Computed values

Ir2Pt [Immm] by r²SCAN+SOC → V/N 14.6 Å³ per atom
chalcopyrite ZnSiP2 [I-42d], -1% uniaxial strain along [110] by AM05 → V/N 18.7 Å³ per atom
Ti4PtLi [P4/mmm] by r²SCAN+SOC → V/N 16.7 Å³ per atom
HgTe [P42/mnm] by SevenNet-0 (machine-learned potential) → V/N 39.0 Å³ per atom [lab value: HgTe (F-43m): volume 34.01 Å³/atom (diffraction)]
ordered In1.5Ga0.5S1.5Se1.5 [R3], -1% biaxial strain in the (0001) plane by DFT (PBEsol) → V/N 22.4 Å³ per atom
BaMg2Sb2 [C2/c] by PET-OMat-S+D3(BJ) (machine-learned potential) → V/N 30.9 Å³ per atom [lab value: BaMg2Sb2 (P-3m1): volume 31.92 Å³/atom (diffraction)]
SrAg2S2 [I4/mmm] by SevenNet-0 (machine-learned potential) → V/N 21.8 Å³ per atom
ordered In0.25Ga0.25Al0.5N [P-42m], -1% biaxial strain in the (001) plane by vdW-DF → V/N 12.5 Å³ per atom